Simulation summary

Compound	Symmetry	Case	Method	Remark	Result	expt.
SrCd₄Ge₃	P4/mmm, No. 123	-	MACE-MPA-0 (machine-learned potential)	without LO-TO splitting	maximum zone-center phonon frequency (no LO-TO splitting) 209 1/cm	-
AgBC₄N₄	P4̄3m, No. 215	+1.6% (001) biaxial strain	PBEsol	-	onset energy of strong light absorption (abs. coeff. 10/μm) 4.179 eV; power reflection coefficient at 589 nm 7.978 %; real part of the complex refractive index at 589 nm 1.787; imaginary refractive index (589 nm) 0.000; real part of the complex refractive index at 193 nm 2.071; imaginary refractive index (193 nm) 0.129	-
Ag₂CdSiSe₄	Pmn2₁, No. 31	-	PBEsol	-	onset energy of strong light absorption (abs. coeff. 10/μm) 2.245 eV; power reflection coefficient at 589 nm 29.01 %; real part of the complex refractive index at 589 nm 3.289; imaginary refractive index (589 nm) 0.368; real part of the complex refractive index at 193 nm 1.902; imaginary refractive index (193 nm) 1.893	-
IrZn2Ge	P63/mmc	-	rMS-RPBEl	doubtful: it includes the strain energy of another functional's geometry	formation energy per atom -0.26 eV/atom	-
Zr₆AlSnC₂	Fm3̄m, No. 225	-	SOGGA	-	N(E) within ~0.2 eV of E_F 0.541 states/eV per atom	-
EuCa₂Sn₄	Immm, No. 71	-	HSE06	-	formation energy per atom -0.57 eV/atom	-
InTe	Fm-3m	-	r2SCAN-L	-	theoretical electronic band gap 0.00 eV	InTe (I4/mcm): band gap 0.22 eV (polycrystal, optical absorption)
TaCo	Pm3̄m, No. 221	-	LDA	not the ground state	N(E) within ~0.2 eV of E_F 1.443 states/eV per atom; mean carrier speed at the Fermi energy 3.741 10⁵ m/s; largest atomic spin magnetic moment 0.000 Bohr magnetons	-